How well do first-principles methods describe Sm2Mo4O15 (P-1)?

Volume: expt.: 15.40 Å³/atom (diffraction) | calculated: DFT (r2SCAN) 15.43 Å³/atom